Simulation summary

Sc4AuZnGa2 (R-3m), neutral Sc vacancy (next to 3 Au, 4 Ga and 1 Zn), 32-atom cell / optB88-vdW / density of states within about 0.4 eV of the Fermi energy: 0.711 states/eV per atom
(010) CsRbIn2O2 surface (Cm, No. 8), 3.6 Å film / hybrid DFT (HSE06) (remark: doubtful: the cells may differ in a second way, such as a distortion that only some of them made, so their differences needn't come from the stated change) / ionisation energy: 3.46 eV
Y4SiGeS2 (I-4m2, No. 119), bismuth atom occupying a germanium lattice site (BiGe), 1 in 4 / WC (remark: doubtful: it includes the strain energy of another functional's geometry) / substitutional energy: 0.47 eV
Zr5Al3 (I4/mcm) / DFT (r2SCAN) / a: 11.07 Å / c: 5.389 Å / volumetric mass density: 5.406 g/cm3 / avg. NN distance rNN: 2.846 Å / minimum interatomic distance: 2.695 Å [experimental value: a = 11.049, c = 5.396 Å; Zr5Al3 (phase not stated): density = 5.392 g/cm³ (X-ray density)]
Ag8Sb (I4/mmm, No. 139) / HSEsol / calculated VBM–CBM gap: 0.00 eV
(110) AgInSn surface (F-43m, No. 216), 11.7 Å film / hybrid DFT (HSE06) (remark: doubtful: it includes the strain energy of another functional's geometry) / E_surf: 0.54 J m⁻²
Ti2PtS4Se2 (Cm, No. 8) / RPA@r2SCAN / enthalpy of formation: -1.04 eV per atom
Fe5Co3B4 (Cm, No. 8), nickel atom occupying an iron lattice site (NiFe) (site 4 of 5), 1 in 15 / r2SCAN+rVV10 (remark: doubtful: it includes the strain energy of another functional's geometry) / substitutional energy: -0.03 eV
(11-20) La2IrAg surface (R-3m, No. 166), 12.6 Å film / DFT (r2SCAN) / E_surf: 0.95 J m⁻²
BeAg2SiSe4 (I-4, No. 82) / hybrid DFT (HSE06) / enthalpy of formation: -0.51 eV per atom
(100) Al3AsSb2 surface (I-4m2, No. 119), 4.3 Å film / hybrid DFT (HSE06) / E_surf: 0.54 J m⁻²
Hf2Cr3Si (P63/mmc), La substituting for Hf, 1 in 12 / DFT (r2SCAN) / density of states within about 0.4 eV of the Fermi energy: 0.849 states/eV per atom
CoNiCu2 (P3m1), (11-20) surface, 7.4 Å film / DFT (r2SCAN) / E_surf: 2.16 J m⁻²
RuPd7 (Fm-3m) / PBEsol+SOC / density of states within about 0.4 eV of the Fermi energy: 1.582 states/eV per atom
L21 Co2MnGa, palladium atom occupying a manganese lattice site (PdMn), 1 in 8 / DFT (PBEsol) (remark: doubtful) / total spin moment ms of the cell: 31.29 Bohr magnetons
(111) cubic rubidium hexaiodopalladate surface, 12.8 Å film / LAK / ionisation energy: 5.74 eV
Ti3Pd4Al (Pmma, No. 51) / DFT (r2SCAN) / a: 9.103 Å / b-axis length: 5.703 Å / c: 4.706 Å
PbCd2Hg2Se5 (P1, No. 1), neutral cadmium vacancy (VCd) (site 2 of 2), 30-atom cell, from the pure elements / DFT (r2SCAN) (remark: doubtful: it includes the strain energy of another functional's geometry) / energy of formation: 2.36 eV
Sc2Cr2CSi2 (C2/m) / DFT (PBEsol) / enthalpy of formation: -0.63 eV per atom
WRh3 (P63/mmc), (10-11) surface, 9.6 Å film / hybrid DFT (HSE06) / work function: 4.61 eV
Rb2NaMnH6 (P-3m1), (11-20) surface, 5.9 Å film / HISS / ionisation energy: 4.06 eV
MgTe2 (Pnnm), (010) surface, 14.1 Å film / HISS+SOC / calculated VBM–CBM gap: 1.68 eV
(110) Sc4AsSe4 surface (I4/m, No. 87), 12.0 Å film / r2SCAN+rVV10 / density of states within about 0.2 eV of the Fermi energy: 0.314 states/eV per atom
Cs2PoI6 (Fm-3m, No. 225), bismuth atom occupying a polonium lattice site (BiPo), 1 in 4 / hybrid DFT (HSE06) / calculated largest Eg near the Fermi energy: 1.799 eV / total spin moment ms of the cell: 1 Bohr magnetons / largest on-site spin moment: 0.098 Bohr magnetons
Mg4Au3Ga (P4/mmm), (110) surface, 11.6 Å film / DFT (PBEsol) / work function: 4.08 eV
(10-10) Ba2MgF6 surface (P-3m1, No. 164), 5.0 Å film / vdW-DF2 (remark: doubtful: the result may have an error that comes from the set-up or the analysis) / calculated Eg^dir: 4.303 eV
(101) rubidium calcium fluoride surface (P4/mbm, No. 127), 14.5 Å film / DFT (r2SCAN) / ionisation energy: 7.86 eV
InBi (Pmmn), (010) surface, 14.1 Å film / DFT-LDA / work function: 4.08 eV
Zr6SnGeSi2 (Amm2, No. 38) / DFT (r2SCAN) / mean bond length at the Sn site for 9-fold coordination: 2.923 Å
Ti5Co7 (P-3m1, No. 164) / MACE-MPA-0 (machine-learned potential) / bulk modulus K: 170 GPa
(110) NbMnCoGa surface (F-43m, No. 216), 6.2 Å film / DFT-LDA (remark: doubtful: it includes the strain energy of another functional's geometry) / E_surf: 2.66 J m⁻²
Hf3S2Te4 (P3m1) / r2SCAN+D3(BJ) (remark: doubtful) / density of states within about 0.4 eV of the Fermi energy: 0.147 states/eV per atom